DFT results

When ordered ZnS0.5Se0.5 (P3m1, #156) (-0.8% biaxial strain in the (0001) plane) is calculated with PBEsol on HSE06 bands + spin-orbit coupling, the electron mobility at 300 K (mean over directions) is 511.9 cm²/(V s), the electron mobility at 300 K (in the strained plane, on average) is 502.6 cm²/(V s), the electron mobility at 300 K (normal to the strained plane) is 530.4 cm²/(V s), the hole mobility at 300 K (mean over directions) is 83.46 cm²/(V s), the hole mobility at 300 K (in the strained plane, on average) is 110.9 cm²/(V s) and the hole mobility at 300 K (normal to the strained plane) is 28.59 cm²/(V s). In experiments on Mg2Si (Fm-3m), the electron mobility is 400 cm²/(V s) (298 K) and the hole mobility is 65 cm²/(V s) (300 K, Hall mobility). We ran PBEsol on HSE06 bands + spin-orbit coupling on cubic dimagnesium silicide and found that its electron mobility at 300 K (mean over directions) is 520.2 cm²/(V s), its electron mobility at 300 K (along the stress) is 520.2 cm²/(V s), its electron mobility at 300 K (across the stress, on average) is 520.2 cm²/(V s), its hole mobility at 300 K (mean over directions) is 156.2 cm²/(V s), its hole mobility at 300 K (along the stress) is 156.2 cm²/(V s) and its hole mobility at 300 K (across the stress, on average) is 156.2 cm²/(V s).